Computed values

Task: estimate the DFT (r2SCAN) result for Hf2PdS6 in P-1.
Answer: calculated band gap 0.8 eV

Task: estimate the DFT (PBEsol) result for Ta2Re5 in C2/m.
Answer: calculated band gap 0.0 eV

Q: What does N12-SX give for the (100) surface of Ba2SbSnP in P21/m (22.1 Å film)?
A: The calculated band gap is 0.5 eV.

Task: estimate the hybrid DFT (HSE06) result for TaNb7 in I4/mmm.
Answer: calculated band gap 0.0 eV

Task: estimate the HISS result for a (11-20)-oriented surface of Ta3AsP2 in P-6m2 (8.3 Å thick film).
Answer: calculated band gap 0.0 eV

Task: estimate the HISS result for a thin film exposing the (11-20) face of HfAgZn (approximately 9 Å thick).
Answer: calculated band gap 0.0 eV

Q: What does hybrid DFT (HSE06) give for a (101)-oriented surface of MnFe2F8 in I-42m (8.7 Å thick film) (remark: not the ground state)?
A: The calculated band gap is 2.7 eV.

Q: What does DFT (r2SCAN) give for a (001)-oriented surface of LiLaSn2 in Cmcm (11.3 Å thick film)?
A: The calculated band gap is 0.0 eV.

Q: What does DFT-LDA give for the (010) surface of La5NiTe2 in Pbam (18.8 Å film)?
A: The calculated band gap is 0.0 eV.

Task: estimate the hybrid DFT (HSE06) result for a (110)-oriented surface of TaPt in P4/nmm (14.2 Å thick film).
Answer: calculated band gap 0.0 eV
Experimentally, bulk TaPt (phase not stated) has a band gap of 0 eV (a metal, no gap).

Task: estimate the DFT (PBEsol) result for a (10-10)-oriented surface of KCrS2 in P-3m1 (12.4 Å thick film).
Answer: calculated band gap 0.4 eV

Q: What does WC give for LiNbO2 in P63/mmc?
A: The calculated band gap is 1.6 eV.

Q: What does hybrid DFT (HSE06) give for the (110) surface of RuPtNi2 in P4/mmm (7.4 Å film)?
A: The calculated band gap is 0.0 eV.

Q: What does hybrid DFT (HSE06) give for a thin film exposing the (110) face of PtAg (~8 Å thick ({100} of the parent cubic lattice), outermost Ag replaced by Au)?
A: The calculated band gap is 0.0 eV.

Q: What does sX-LDA give for a (100)-oriented surface of CdTe in Pnma (14.1 Å thick film)?
A: The calculated band gap is 1.2 eV.
In the lab, bulk CdTe (F-43m) shows a band gap of 1.5 eV (bulk).

Task: estimate the DFT (r2SCAN) result for Rb2TiBrCl5 in I4mm.
Answer: calculated band gap 2.1 eV

Q: What does HSE12s give for a (100)-oriented surface of Sr2MnO3F in P4/nmm (9.5 Å thick film) (remark: not the ground state; doubtful)?
A: The calculated band gap is 1.6 eV.

Task: estimate the hybrid DFT (HSE06) result for IrRhGe4 in I41/amd.
Answer: calculated band gap 0.0 eV

Task: estimate the DFT (r2SCAN) result for a (110)-oriented surface of Mg5ZnO6 in P-4m2 (7.9 Å thick film).
Answer: calculated band gap 2.4 eV

Q: What does hybrid DFT (HSE06) give for La2Ag3Ni in Pmm2?
A: The calculated band gap is 0.0 eV.

Task: estimate the hybrid DFT (HSE06) result for MgMnTe2 in P-4m2 (remark: not the ground state).
Answer: calculated band gap 2.2 eV

Task: estimate the vdW-DF2 result for a (11-20)-oriented surface of YNi2CuGa4 in R-3m (6.1 Å thick film).
Answer: calculated band gap 0.0 eV

Q: What does HISS+SOC give for a (110)-oriented surface of BNbO4 in F-43m (13.4 Å thick film)?
A: The calculated band gap is 3.7 eV.

Q: What does HSE12s give for a (100)-oriented surface of Bi2Se2Te in Immm (6.4 Å thick film)?
A: The calculated band gap is 0.0 eV.
As measured, bulk Bi2Se2Te (alloy, R-3m) has a band gap of 0.25 eV (ARPES at 10-80 K).

Q: What does hybrid DFT (HSE06) give for a (010)-oriented surface of Zr2CoS4 in Cm (3.6 Å thick film)?
A: The calculated band gap is 1.4 eV.

Q: What does hybrid DFT (HSE06) give for FrRb4H5 in Immm?
A: The calculated band gap is 3.5 eV.

Task: estimate the DFT-LDA result for Cs3RbLi2Sb2 in Pm.
Answer: calculated band gap 0.7 eV

Q: What does HSE12s give for Ga4Al2PSb3As2 in P1?
A: The calculated band gap is 0.9 eV.

Q: What does r2SCAN+rVV10 give for a (001)-oriented surface of TiMnSb in Pnma (11.7 Å thick film) (remark: doubtful)?
A: The calculated band gap is 0.0 eV.

Q: What does hybrid DFT (HSE06) give for a (001)-oriented surface of Ti2TaW2Mo4 in C2/m (13.4 Å thick film)?
A: The calculated band gap is 0.0 eV.

Q: What does HSEsol+SOC give for a (001) film of Y2PtSi (about 7 Å thick (on the ordered crystal's own axes), with Sc for the outermost Y)?
A: The calculated band gap is 0.0 eV.

Task: estimate the HISS result for a sheet of Mn2NiO8 in P-3 (3 layers).
Answer: calculated band gap 2.3 eV